DFT results

Q: What does PET-MAD-S 1.6 (machine-learned potential) give for tetragonal CdAg₆Al (space group P4/mmm)?
A: The Voigt–Reuss–Hill shear modulus is 21.48 GPa, the VRH-averaged elastic modulus E is 59.24 GPa, the C11 is 117.3 GPa, the C12 is 52.03 GPa, the C13 is 76.82 GPa and the C33 is 89.15 GPa.

Task: estimate the DFT-LDA result for tetragonal BeHgS₂ (space group P-4m2).
Answer: volume 18.6 Å³ per atom

Q: What does r2SCAN meta-GGA give for monoclinic LaLuNb₂O₈ (space group Cm) (-1% equibiaxial strain in (001))?
A: The maximum distance from O to its first-shell neighbors is 2.394 Å and the perpendicular strain ε⊥ along the (001) normal is 0.863 %.

Q: What does HSE06 hybrid DFT give for wurtzite InP (space group P63mc) (-2.4% biaxial strain in the (11-20) plane)?
A: The calculated direct band gap is 1.576 eV.
When InP (P63mc) is measured, the band gap is 1.42 eV (nanostructure, 300 K, photoluminescence).

Task: estimate the DD-r²SCANH result for rhombohedral Cs₂Rb₂BeAsP (space group R3m) (+2.25% equibiaxial strain in (0001)).
Answer: calculated Eg 2.02 eV

Task: estimate the r²SCAN+D3(BJ)-ATM result for monoclinic Li₅VO₅ (space group C2/m).
Answer: calculated direct band gap 1.869 eV

Task: estimate the HSE06 hybrid DFT result for cubic In₂MnZnF₆ (space group Fm-3m) (remark: without LO-TO splitting).
Answer: ω_max(Γ) 464 cm-1

Q: What does BEEF-vdW give for SO2 (space group Aea2) (at 2 GPa)?
A: The volume is 17.6 Å³ per atom.
Measurements on SO2 (Aea2) at ambient pressure find a volume of 18.45 Å³/atom (143 K, diffraction).